Calculated properties

formula	space group	case	method	result	lab value
Be3HgTe4 (beryllium mercury telluride)	P-43m	-	HSE	computed smallest direct gap 1.707 eV	-
La2YNi2 intermetallic	Cmmm	-	BEEF-vdW	formation energy -0.29 eV/atom	-
coesite (O2Si)	-	+2.4% (100) biaxial strain, out-of-plane dimension fixed	DD-r2SCANH	computed smallest direct gap 10.04 eV	unstrained O2Si (P42/mnm): optical gap = 8.75 eV (single crystal, 290 K, optical absorption threshold)
NaLi2BiBr6 (sodium lithium bismuth bromide)	R-3	-	HSE	formation energy -1.38 eV/atom	-
Ta5VSe4	Cmmm	-	rVV10	bulk modulus 77 GPa	-
BaGa2S2Se2	Cccm	-	GGA-PBEsol	bulk modulus 33 GPa	-
AsGeMgP	I2_12_12_1	lattice fixed to that of MgSnPAs	r²SCAN	lowest optical phonon at the zone centre (negative if imaginary) 103.9 cm⁻¹	-
Ag3HfF7 (silver hafnium fluoride)	Cm	-	r²SCAN	lowest optical phonon at the zone centre (negative if imaginary) 19.81 cm⁻¹	-
HfNbFe	Imma	-	HSE	computed band gap 0.00 eV	-
ordered PtSe1.5Te0.5	P3m1	+2% uniaxial strain parallel to [1-100]	HSE06+D3(BJ)	volume 20.0 Å³/atom	-
chalcopyrite BeP2Si	-	-	HSE	computed smallest direct gap 1.889 eV	-
Sc2Zn4AlGa3	C222	-	GGA-PBEsol	lowest optical phonon at the zone centre (negative if imaginary) 14.04 cm⁻¹	-
Ti2Ru5Ir intermetallic	Amm2	-	r²SCAN	formation energy -0.32 eV/atom	-
SnPtO4 (tin platinum oxide)	Cmmm	-	GGA-PBEsol	formation energy -1.11 eV/atom	-
BaBrLuO6	P312	6 GPa	PBEsol+D3	computed smallest direct gap 0.756 eV	-
Y2ScInO	P4/mmm	-	MACE-MPA-0 (machine-learned potential)	formation energy -1.50 eV/atom	-